{"compound": "Al3NAsSb", "space_group": "No. 156", "method": "PET-OMat-S (machine-learned potential)", "formation energy from the elements [eV atom⁻¹]": -0.21}
{"compound": "ordered Si0.5Sn0.5", "space_group": "No. 160", "method": "GGA-PBE", "electron effective mass m* [m_e]": 0.02}
{"compound": "Ru2MoTi", "space_group": "No. 123", "system": "+3% uniaxial strain along [001]", "method": "AM05", "electronic density of states near the Fermi level (within about 0.2 eV) [states/eV per atom]": 0.765, "mean magnitude of the group velocity on the Fermi surface [10⁵ m/s]": 4.482}
{"compound": "GaInSSe", "system": "sheet", "method": "r²SCAN", "remark": "doubtful", "ionization potential [eV]": 6.12}
{"compound": "ScRbOSe", "space_group": "No. 25", "method": "GGA-PBEsol", "crystal density [g cm⁻³]": 3.579, "average nearest-neighbor distance ⟨d_NN⟩ [Å]": 2.339, "cell length a [Å]": 3.551, "lattice parameter b [Å]": 4.473, "unit-cell parameter c [Å]": 6.583, "⟨d⟩ from the Sc site to its 2 NNs [Å]": 2.001}
{"compound": "W3TiCN3", "space_group": "No. 156", "method": "PET-OMat-S (machine-learned potential)", "Hill shear modulus [GPa]": 169.4, "E_VRH [GPa]": 432.4, "stiffness matrix element C11 [GPa]": 585.1, "stiffness matrix element C12 [GPa]": 182.6, "stiffness matrix element C13 [GPa]": 181.3, "stiffness matrix element C33 [GPa]": 640.0}
{"compound": "Mo2Re2S5Se3", "system": "sheet", "method": "revPBE", "remark": "doubtful", "ionization potential [eV]": 4.18}
{"compound": "Mg3CTe", "space_group": "No. 221", "system": "+2.4% biaxial strain in the (001) plane, other dimensions held", "method": "GGA-PBEsol", "average nearest-neighbor distance ⟨d_NN⟩ [Å]": 2.444, "min. Mg–1NN distance [Å]": 2.230, "longest Mg–neighbour distance in the first coordination sphere [Å]": 2.283}
{"compound": "ordered CsI0.5Br0.5", "space_group": "No. 225", "method": "r²SCAN", "formation energy from the elements [eV atom⁻¹]": -2.01}
{"compound": "CrSe2", "system": "sheet, +4% uniaxial strain in its plane, at right angles to a shortest lattice vector, other dimensions held", "method": "GGA-PBE", "electronic density of states near the Fermi level (within about 0.2 eV) [states/eV per atom]": 0.763, "spin polarization P close to the Fermi level [%]": 83.40, "maximum spin magnetic moment on a single atom [μ_B]": 2.393, "energy relative to the unstrained structure [meV per atom]": 8.951, "uniaxial membrane stress (negative in compression) [N/m]": 1.962}
{"compound": "HfSi3C4", "space_group": "No. 156", "system": "at 10 GPa", "method": "r²SCAN", "hole effective mass m_h* harmonically averaged over directions [m_e]": 2.356}
{"compound": "In3PSb2", "space_group": "No. 119", "system": "+1% biaxial strain in the (001) plane", "method": "GGA-PBE", "cell length a [Å]": 4.581, "unit-cell parameter c [Å]": 19.00, "crystal density [g cm⁻³]": 5.154, "average nearest-neighbor distance ⟨d_NN⟩ [Å]": 2.758, "min. In–1NN distance [Å]": 2.670, "longest In–neighbour distance in the first coordination sphere [Å]": 2.846}
{"compound": "ScRbO2", "space_group": "No. 194", "system": "-3% biaxial strain in the (0001) plane", "method": "GGA-PBE", "ε_⊥ (normal to the (0001) plane) [%]": 1.026}
{"compound": "NbTaTiSi3", "space_group": "No. 107", "method": "GGA-PBEsol", "formation energy from the elements [eV atom⁻¹]": -0.29}
{"compound": "PtIrSi2", "space_group": "No. 11", "system": "-1.5% biaxial strain in the (001) plane", "method": "GGA-PBE", "volume per atom [Å³/atom]": 14.7}
{"compound": "Mo2MnKO8", "space_group": "No. 12", "method": "PBE+U", "calculated band gap on the k-point mesh, which may exceed the true gap (0 if below 0.1 eV) [eV]": 1.51}
{"compound": "ordered PtGe0.5Si0.5", "space_group": "No. 26", "system": "+2.25% shear strain between [100] and [001]", "method": "GGA-PBE", "electronic density of states near the Fermi level (within about 0.2 eV) [states/eV per atom]": 0.248, "energy relative to the unstrained structure [meV per atom]": 1.259, "shear stress σ_s [GPa]": 1.112}
{"compound": "CuIn2", "space_group": "No. 140", "system": "at 20 GPa", "method": "GGA-PBEsol", "volume per atom [Å³/atom]": 16.1}
{"compound": "SnHfCa2O6", "space_group": "No. 225", "method": "revPBE", "volume per atom [Å³/atom]": 14.0}
{"compound": "KNbO3", "space_group": "Pm-3m", "system": "-1.2% uniaxial strain along [111]", "method": "GGA-PBEsol", "cell length a [Å]": 3.979, "crystal density [g cm⁻³]": 4.744, "average nearest-neighbor distance ⟨d_NN⟩ [Å]": 2.152, "min. Nb–1NN distance [Å]": 1.990, "longest Nb–neighbour distance in the first coordination sphere [Å]": 1.990, "mean lateral strain ε_lat [%]": 0.349, "measured": "unstrained KNbO3 (cubic perovskite, Pm-3m): a = 4.007 Å, density 4.634 g/cm³ (calculated from crystal structure)"}
{"compound": "BiLiCs2Cl6", "space_group": "No. 123", "method": "PET-OMat-S (machine-learned potential)", "volume per atom [Å³/atom]": 33.5}
{"compound": "Li2NaCsCl6", "space_group": "No. 123", "system": "at 4.5 GPa", "method": "vdW-DF2", "electronic density of states near the Fermi level (within about 0.2 eV) [states/eV per atom]": 1.321}
{"compound": "TaSi2C3", "space_group": "P3m1", "method": "SevenNet-l3i5 (machine-learned potential)", "Hill shear modulus [GPa]": 76.82, "E_VRH [GPa]": 204.6, "stiffness matrix element C11 [GPa]": 333.8, "stiffness matrix element C12 [GPa]": 130.6, "stiffness matrix element C13 [GPa]": 132.5, "stiffness matrix element C33 [GPa]": 366.5}
{"compound": "GaAlCu2Co2As2", "space_group": "No. 6", "system": "-1.2% biaxial strain in the (100) plane", "method": "r²SCAN", "electronic density of states near the Fermi level (within about 0.2 eV) [states/eV per atom]": 0.386}
{"compound": "rocksalt TiC", "space_group": "No. 225", "method": "GGA-PBE", "remark": "without LO-TO splitting", "highest optical phonon frequency at Γ [cm⁻¹]": 512}
{"compound": "AlGa2ScO6", "space_group": "No. 146", "method": "HSEsol", "calculated band gap [eV]": 5.35}
{"compound": "c-BP", "method": "MACE-MPA-0 (machine-learned potential)", "remark": "without LO-TO splitting", "highest optical phonon frequency at Γ [cm⁻¹]": 490, "measured": "highest zone-centre phonon 794 cm⁻¹ (zinc blende, 300 K, Raman scattering)"}
{"compound": "Bi3AlO6", "space_group": "R3", "method": "GGA-PBEsol", "volume per atom [Å³/atom]": 14.0}
{"compound": "B3 AlP", "method": "GFN1-xTB (tight binding)", "volume per atom [Å³/atom]": 21.5}
{"compound": "ordered ZnS0.5Se0.5", "space_group": "No. 156", "method": "GGA-PBE", "calculated minimum direct band gap [eV]": 1.383}
{"compound": "Ti2SrBaO6", "space_group": "No. 123", "method": "GLLB-SC", "electron effective mass m* [m_e]": 0.76}
{"compound": "Mg3SbAs", "space_group": "Cmme", "system": "at 1.5 GPa", "method": "GGA-PBEsol", "volume per atom [Å³/atom]": 25.1}